Calculated properties

* RhPt3 [I4/mmm], (100) surface, 3.9 Å film: HSE06 (remark: doubtful: it includes the strain energy of another functional's geometry) E<sub>surf</sub> 2.2 J/m^2
* Al<sub>2</sub>Co<sub>2</sub>Cu [R-3m], platinum dopant on a cobalt site, substituted fraction x = 1/14: SOGGA N(E) within ~0.4 eV of E<sub>F</sub> 0.977 states/eV per atom, spin polarization ratio near the Fermi energy -47.98 %, net spin magnetic moment per cell 14.51 μ_B, maximum local spin moment 1.159 μ_B
* PtTeSe4 [P-1], sheet, 1 layer: PET-OMat-S+D3(BJ) (machine-learned potential) ΔE<sub>f</sub> 0.0 eV per atom
* CaLiPtSr [Cm]: r2SCAN N(E) within ~0.4 eV of E<sub>F</sub> 0.536 states/eV per atom, mixing energy relative to Sr<sub>2</sub>PtLi and Ca<sub>2</sub>PtLi in the R3m structure 1.390 meV atom⁻¹
* SbTi<sub>3</sub> [I4/mcm], (101) slab, film 4.6 angstroms in thickness: r2SCAN computed band gap 0.0 eV [expt.: bulk SbTi3 (Pm-3n): band gap = 0 eV (a metal, no gap)]
* Ca<sub>2</sub>Pd<sub>3</sub> [Cmce], (110) slab, film 7.0 angstroms in thickness: r2SCAN N(E) within ~0.2 eV of E<sub>F</sub> 0.382 states/eV per atom
* ZrNbGa [P4/nmm]: GAM N(E) within ~0.2 eV of E<sub>F</sub> 0.781 states/eV per atom
* Al<sub>2</sub>NbNi [I-4m2], (100) slab, film 5.7 angstroms in thickness: PET-OMat-S (machine-learned potential) E<sub>surf</sub> 1.8 J/m^2
* CrS<sub>6</sub>V<sub>2</sub> [C2/m], 2D sheet, 2-layer-thick film: r²SCAN+D3(BJ) (remark: doubtful: the cells may differ in a second way, such as a distortion that only some of them made, so their differences needn't come from the stated change) average nearest-neighbour interatomic distance 2.308 Å
* NbSe<sub>6</sub>Zr<sub>2</sub> [C2/m], 2D sheet, 2-layer-thick film: HSE06+D3(BJ) computed band gap 0.0 eV
* Zr3S2Te4 [P3m1]: HSE06+D3(BJ) incompressibility 39 GPa
* Fe2Al [P-3m1], (0001) surface, 12.7 Å film: HSE06 (remark: doubtful) work function 4.0 eV
* Nb<sub>4</sub>RuV [P4/mmm], copper dopant on a ruthenium site, substituted fraction x = 1/4: PBEsol substitution energy E<sub>sub</sub> 1.6 eV
* BaIn<sub>5</sub>Ir<sub>2</sub> [Immm]: BEEF-vdW N(E) within ~0.2 eV of E<sub>F</sub> 0.509 states/eV per atom
* Mn [R-3m]: HSE06 computed band gap 0.0 eV [expt.: Mn (P4132): band gap = 0 eV (a metal, no gap)]
* Ca<sub>2</sub>IrSn<sub>8</sub> [P4/mmm], yttrium dopant on a calcium site, substituted fraction x = 1/8: PBEsol substitution energy E<sub>sub</sub> -0.2 eV
* Cr2Fe5 [I4/mmm], (001) surface, 9.6 Å film: PBEsol magnetic moment per atom 2.0 Bohr magnetons per atom
* K3NaMo2O8 [P-3m1], neutral O vacancy (2-fold site), 42-atom cell, from the pure elements: HSE06 E<sub>form</sub> 4.6 eV
* AlB<sub>5</sub>N<sub>6</sub> [C2], (100) slab, film 7.9 angstroms in thickness: r²SCAN+rVV10 VBM depth below vacuum 7.1 eV
* Cd<sub>2</sub>Pb<sub>6</sub>SeTe<sub>7</sub> [Pm]: r2SCAN lattice parameter a 11.04 Å, b-axis lattice constant 4.506 Å, cell length c 11.06 Å
* MnPbTeO6 [P312], (11-20) surface, 10.2 Å film: r2SCAN (remark: not the ground state) electron affinity χ 5.2 eV
* ordered InAs<sub>0.25</sub>Sb<sub>0.75</sub> [I-42m], neutral indium on the antimony site (site 2 of 2), 32 atoms per supercell: PBEsol computed highest occupied to lowest unoccupied eigenvalue gap 0.000 eV
* O<sub>2</sub>SrTl<sub>2</sub> [R-3m], 2D sheet, 3-layer-thick film: rVV10 VBM depth below vacuum 5.0 eV
* CdCu<sub>2</sub>GeS<sub>2</sub>Se<sub>2</sub> [Fmm2]: mBJ computed band gap 0.9 eV